First-principles data

Al₂TbGe₂ [P3̄m1] by r2SCAN → shear modulus 40.7 GPa, Young's modulus 104 GPa, Poisson ratio 0.28, density 5.74 g/cm³, hydrostatic bulk modulus 79.1 GPa, universal anisotropy index 1.1
Cu₃Ni [I4/mmm] by r2SCAN → shear modulus 64.0 GPa, Young's modulus 172 GPa, Poisson ratio 0.34, density 9.30 g/cm³, hydrostatic bulk modulus 180 GPa, universal anisotropy index 2.0
Ba2V2Te2O11 [P21/m] by r2SCAN → shear modulus 23.5 GPa, Young's modulus 60.1 GPa, Poisson ratio 0.28, density 4.83 g/cm³, hydrostatic bulk modulus 44.9 GPa, universal anisotropy index 0.57
Al₂Au₅Cu₅ [C2/m] by r2SCAN → shear modulus 33.9 GPa, Young's modulus 94.7 GPa, Poisson ratio 0.39, density 12.9 g/cm³, hydrostatic bulk modulus 150 GPa, universal anisotropy index 2.0
Rh₅TiSc₄ [P4/mmm] by r2SCAN → shear modulus 50.5 GPa, Young's modulus 137 GPa, Poisson ratio 0.35, density 7.61 g/cm³, hydrostatic bulk modulus 155 GPa, universal anisotropy index 0.17
Cu₆La₂Ba [P6/mmm] by r2SCAN → shear modulus 16.3 GPa, Young's modulus 44.8 GPa, Poisson ratio 0.38, density 6.76 g/cm³, hydrostatic bulk modulus 58.9 GPa, universal anisotropy index 0.17
Rh2IrSe6 [C2/m] by r2SCAN → shear modulus 57.3 GPa, Young's modulus 146 GPa, Poisson ratio 0.28, density 8.33 g/cm³, hydrostatic bulk modulus 104 GPa, universal anisotropy index 0.44
lanthanum oxytelluride [P6₃/mmc] by r2SCAN → shear modulus 45.3 GPa, Young's modulus 116 GPa, Poisson ratio 0.28, density 6.39 g/cm³, hydrostatic bulk modulus 85.8 GPa, universal anisotropy index 0.18
InZnPtLa₂ [P2₁/m] by r2SCAN → shear modulus 26.2 GPa, Young's modulus 68.4 GPa, Poisson ratio 0.31, density 8.33 g/cm³, hydrostatic bulk modulus 57.4 GPa, universal anisotropy index 0.40
HgRb₂TeS [P2₁/m] by r²SCAN+rVV10 → shear modulus 6.5 GPa, Young's modulus 17.1 GPa, Poisson ratio 0.32, density 4.67 g/cm³, hydrostatic bulk modulus 14.3 GPa, universal anisotropy index 2.2
Cs3Ca2I2Br5 [I4/mmm] by r²SCAN+rVV10 → shear modulus 8.1 GPa, Young's modulus 21.2 GPa, Poisson ratio 0.31, density 3.90 g/cm³, hydrostatic bulk modulus 18.6 GPa, universal anisotropy index 3.2
Bi₂Sb₂S₃ [R3̄m] by r²SCAN+rVV10 → shear modulus 20.5 GPa, Young's modulus 51.5 GPa, Poisson ratio 0.26, density 6.48 g/cm³, hydrostatic bulk modulus 28.7 GPa, universal anisotropy index 3.1
LuY15O24 [C2] by r2SCAN → shear modulus 66.6 GPa, Young's modulus 174 GPa, Poisson ratio 0.31, density 5.29 g/cm³, hydrostatic bulk modulus 150 GPa, universal anisotropy index 0.11
Bi₂Rh₃S₂ [R3̄m] by r2SCAN → shear modulus 38.5 GPa, Young's modulus 103 GPa, Poisson ratio 0.34, density 9.72 g/cm³, hydrostatic bulk modulus 103 GPa, universal anisotropy index 0.85
CsBSe₃ [P2₁/c] by r²SCAN+rVV10 → shear modulus 8.7 GPa, Young's modulus 22.5 GPa, Poisson ratio 0.29, density 4.48 g/cm³, hydrostatic bulk modulus 16.8 GPa, universal anisotropy index 3.4
V₂ScO₆ [Cm] by r²SCAN+U → shear modulus 36.3 GPa, Young's modulus 100 GPa, Poisson ratio 0.38, density 3.99 g/cm³, hydrostatic bulk modulus 135 GPa, universal anisotropy index 11
AlAuMgCa [Cmc2₁] by r2SCAN → shear modulus 30.6 GPa, Young's modulus 77.9 GPa, Poisson ratio 0.27, density 5.48 g/cm³, hydrostatic bulk modulus 56.4 GPa, universal anisotropy index 0.67
Al₃Co₂Mg [P4/mmm] by r2SCAN → shear modulus 61.6 GPa, Young's modulus 155 GPa, Poisson ratio 0.26, density 4.49 g/cm³, hydrostatic bulk modulus 103 GPa, universal anisotropy index 1.6
hexagonal digallium trisulfide by r2SCAN → shear modulus 26.7 GPa, Young's modulus 64.7 GPa, Poisson ratio 0.21, density 3.56 g/cm³, hydrostatic bulk modulus 36.4 GPa, universal anisotropy index 0.31; vs experiment: Ga2S3 (Cc): density 3.65 g/cm³ (298 K), bulk modulus 47 GPa (powder, high-pressure X-ray diffraction)
Pt6ZnSn [P4/mmm] by r2SCAN → shear modulus 73.7 GPa, Young's modulus 199 GPa, Poisson ratio 0.35, density 18.1 g/cm³, hydrostatic bulk modulus 228 GPa, universal anisotropy index 0.26
Zn₃Y₃Si₂ [Cmcm] by r2SCAN → shear modulus 53.1 GPa, Young's modulus 131 GPa, Poisson ratio 0.23, density 5.17 g/cm³, hydrostatic bulk modulus 80.0 GPa, universal anisotropy index 0.14
MgTiIrIn [P4mm] by r2SCAN → shear modulus 59.5 GPa, Young's modulus 148 GPa, Poisson ratio 0.25, density 8.88 g/cm³, hydrostatic bulk modulus 91.0 GPa, universal anisotropy index 0.91
Mn₆Si₅ [Ibam] by r2SCAN → shear modulus 93.8 GPa, Young's modulus 235 GPa, Poisson ratio 0.25, density 5.76 g/cm³, hydrostatic bulk modulus 157 GPa, universal anisotropy index 0.41
Ga₃Zr₁₀Sb₃ [P6̄2m] by r2SCAN → shear modulus 64.0 GPa, Young's modulus 162 GPa, Poisson ratio 0.27, density 7.21 g/cm³, hydrostatic bulk modulus 116 GPa, universal anisotropy index 0.17